Simulation summary

We ran r2SCAN on SbSeI (antimony selenide iodide) (Pnma, no. 62) and found that its a is 9.069 Å, its lattice parameter b is 4.172 Å and its unit-cell edge length c is 10.745 Å. In experiments on it, a = 8.708, b = 4.131, c = 10.422 Å (on the paper's own axes).